First-principles data

compound; space group; system; experimental value; functional; remark; calculated minimum direct energy gap [eV]
HgZn4S4Se(100) surface; Imm2; 7.8 Å thick film; -; HSE06; -; 2.484
Cd2Hg3S3Se2; Imm2; (010) surface, 6.3 Å film; -; PBEsol; -; 0.870
LiSnAs(10-11) surface; R-3m; 7.2 Å thick film; -; HSE06; -; 0.890
Cs2MgI4(100) surface; I4/mmm; 5.8 Å thick film; -; TASK; doubtful; 5.611
Mg2Zn3S4Se; Cm; -; -; HSE06; -; 3.220
Li2BaAs2; I4/mmm; (100) surface, 9.0 Å film; -; HSE06; -; 0.815
Ba3Sn2; P4_32_12; -; -; HSEsol; -; 0.934
In2Ga3AsSb4(100) surface; Imm2; 4.4 Å thick film; -; WC; -; 0.870
In3NP2; Cmc21; (110) surface, 7.7 Å film; -; r2SCAN; -; 1.366
ZnMoN2; P6_3/mmc; -; -; LDA; -; 1.515
BaCuBSe3; C2/m; (100) surface, 10.3 Å film; -; HSE12s+SOC; doubtful: the cells may differ in a second way, such as a distortion that only some of them made, so their differences needn't come from the stated change; 1.805
In2Ga2S3Se; Cm; isolated sheet, 2 monolayers; -; SCAN; -; 1.884
Pb2HgF6(110) surface; Immm; 10.0 Å thick film; -; HISS+SOC; -; 5.039
MgZn2P2; -; (11-20)-oriented film, ~8 Å thick, indexed on the ordered crystal's axes, outermost Zn replaced by Cd; -; PBEsol; -; 0.335
Pb3Se2Te(10-10) surface; P-3m1; 11.4 Å thick film; -; HSE12s; -; 1.268
In2F3(010) surface; C2/m; 8.6 Å thick film; -; AM05; -; 1.650
TlInF3(110) surface; C2/m; 12.5 Å thick film; -; HSE06; -; 3.541
Ca3Ag2F8; P2/m; (100) surface, 13.3 Å film; -; r2SCAN+D3(BJ)-ATM; -; 2.483
Ag2AuGaF6(010) surface; C2/m; 12.8 Å thick film; -; HSE06; -; 3.229
ordered GeS0.25Se0.75; P2_1/m; isolated sheet, 2 monolayers; -; sX-LDA; -; 1.510
Hf5Se6Te4; Cm; sheet, 1 layer; -; r2SCAN+D3(BJ); -; 0.251
Al5NP3As; Imm2; (100) surface, 7.5 Å film; -; r2SCAN; -; 1.392
TiSi2C3; P3m1; (11-20) surface, 7.8 Å film; -; LDA; -; 0.712
Hf4SnS10; C2/m; sheet, 1 layer; -; rev-vdW-DF2; -; 1.352
ZrS3; P2_1/m; isolated sheet, 2 monolayers; bulk ZrS3 (ZrSe3 type, P21/m): smallest direct gap = 2.57 eV (single crystal, E perpendicular to b, optical absorption); r2SCAN+D3(BJ)-ATM; -; 1.520
VN(110) surface; I4_1md; 5.6 Å thick film; -; HSE06; -; 0.908
Cs2Se(010) surface; Fdd2; 9.6 Å thick film; -; HSE06; -; 2.535
Na2ThAs2(10-11) surface; P-3m1; 6.9 Å thick film; -; r2SCAN+SOC; -; 0.627
orthorhombic-I HfO2; Pbca; (010) surface, 15.0 Å film; bulk HfO2 (phase not stated): smallest direct gap = 5.9 eV; HISS+SOC; -; 6.172
RaI4; P-1; -; -; HSE06; -; 2.378
δ-GaSe; -; isolated sheet, number of layers: 1; GaSe (P63mc): band gap = 2.3 eV (film, 3 layers, 77 K, scanning tunnelling spectroscopy); LDA; -; 2.020
TlPS3(110) surface; Immm; 10.2 Å thick film; -; HSE06; -; 2.986